{"formula": "ScZrN2", "sg": "No. 166", "xc": "linear response in PBEsol", "electron-phonon coupling λ": 0.46}
{"formula": "Au4Pb3", "sg": "No. 63", "case": "(010) surface", "xc": "r2SCAN", "work function [eV]": 4.01}
{"formula": "AuAlS2", "sg": "No. 166", "xc": "a photodiode's simulation (drift-diffusion, with HSE06's gap and AMSET on r2SCAN's bands)", "photodiode bandwidth [GHz]": 11.96, "bandwidth-efficiency product [GHz]": 11.96, "saturation current density [A/cm²]": 563.8, "quantum efficiency at 355 nm [%]": 100}
{"formula": "Ag2HgSiTe2Se2", "sg": "No. 5", "case": "(100) surface", "xc": "r2SCAN", "ionization energy [eV]": 4.94}
{"formula": "Tb5SnTe5", "sg": "No. 12", "xc": "r2SCAN+rVV10", "volume [Å³ per atom]": 31.8}
{"formula": "Ta4W3Ru", "sg": "Im-3m", "case": "spin-orbit: if heavy", "xc": "the bands' velocities (r2SCAN, with PBEsol's spin-orbit correction)", "plasma energy in r2SCAN, with any correction for spin-orbit coupling [eV]": 5.18}
{"formula": "orthorhombic perovskite SrZrO3", "sg": "No. 62", "xc": "r2SCAN+rVV10", "magnetic moment [μB per atom]": 0.00}
{"formula": "beta-GaSe", "sg": "P63/mmc", "case": "temperature: 300, bands: hse06, carriers: holes, doping: 19", "xc": "perturbation theory (r2SCAN)", "electronic permittivity, as AMSET was given it": 6.8}
{"formula": "ordered AlSb0.5P0.5", "sg": "No. 122", "xc": "r2SCAN", "lattice thermal conductivity along a at 300 K by the Boltzmann equation in r2SCAN [W/(m K)]": 32.07, "lattice thermal conductivity along b at 300 K by the Boltzmann equation in r2SCAN [W/(m K)]": 32.07, "lattice thermal conductivity along c at 300 K by the Boltzmann equation in r2SCAN [W/(m K)]": 29.73, "free path beyond which half of the heat is carried at 300 K by the Boltzmann equation in r2SCAN [nm]": 594.4, "mean lattice thermal conductivity with one isotope of each element at 300 K by the Boltzmann equation in r2SCAN [W/(m K)]": 31.68, "share of the heat-carrying phonons' scattering that is by four-phonon collisions at 300 K by the Boltzmann equation in r2SCAN [%]": 6.7}
{"formula": "Ba2EuNbO6", "sg": "C2/m", "xc": "r2SCAN", "free path beyond which half of the heat is carried at 300 K by the Boltzmann equation in r2SCAN [nm]": 2.1, "share of the heat-carrying phonons' scattering that is by four-phonon collisions at 300 K by the Boltzmann equation in r2SCAN [%]": 20.5}
{"formula": "Ca3Al2O6", "sg": "No. 161", "xc": "r2SCAN", "shear modulus [GPa]": 52, "Young's modulus [GPa]": 133, "lab value": "Ca3Al2O6 (Pa-3): Young's modulus 145 GPa"}
{"formula": "Pd4Cu3", "sg": "No. 12", "case": "(010) surface", "xc": "r2SCAN", "work function [eV]": 4.67}
{"formula": "PrMoN2", "sg": "No. 62", "xc": "r2SCAN", "volume [Å³ per atom]": 13.5}
{"formula": "GaGe3C3N", "sg": "No. 6", "case": "(001) surface", "xc": "r2SCAN", "remark": "may be polar", "surface energy [J/m²]": 1.99}
{"formula": "YNbN2", "sg": "No. 194", "case": "(10-10) surface", "xc": "r2SCAN", "work function [eV]": 2.86}
{"formula": "Sc3MoN4", "sg": "No. 217", "xc": "HSEsol", "formation energy [eV per atom]": -1.84}
{"formula": "tetragonal SrMoO4", "xc": "r2SCANh", "volume [Å³ per atom]": 14.5, "lab value": "volume 14.71 Å³/atom (diffraction)"}
{"formula": "YGa3N4", "sg": "Cm", "case": "(010) surface", "xc": "r2SCAN", "ionization energy [eV]": 4.37}
{"formula": "GaSb", "xc": "Boltzmann equation in r2SCAN+rVV10", "ratio of the best direction's lattice thermal conductivity to the worst's at 300 K by the Boltzmann equation in r2SCAN": 1.00, "lattice thermal conductivity in its worst direction at 300 K by the Boltzmann equation in r2SCAN [W/(m K)]": 37.93, "mean width of the phonons, as a share of their frequency, in r2SCAN with dispersion forces at 300 K [%]": 0.5, "mean lattice thermal conductivity at 300 K by the Boltzmann equation in r2SCAN [W/(m K)]": 37.93, "lab value": "thermal conductivity 0.35 W/(cm K) (cubic, 298 K)"}
{"formula": "Nb5Ga3", "sg": "I4/mcm", "case": "(112) surface", "xc": "PBEsol", "surface energy [J/m²]": 2.40}
{"formula": "Cu2HgSiTe3Se", "sg": "No. 8", "xc": "HSE06", "volume [Å³ per atom]": 26.8}
{"formula": "Bi10Se3", "sg": "No. 166", "case": "(0001) surface", "xc": "r2SCAN+rVV10", "surface energy [J/m²]": 0.26}
{"formula": "SnSe", "sg": "No. 107", "xc": "r2SCAN+rVV10", "density [g/cm³]": 6.10, "energy above competing phases [meV/atom]": 40, "cohesive energy [eV/atom]": 3.52, "lab value": "SnSe (Pnma): cohesive energy 619 kJ/mol (heats of formation); SnSe (orthorhombic, Pnma): density 6.18 g/cm³"}
{"formula": "Sb4SiTe7", "sg": "No. 164", "xc": "r2SCAN+D4", "density [g/cm³]": 6.19, "energy above competing phases [meV/atom]": 66}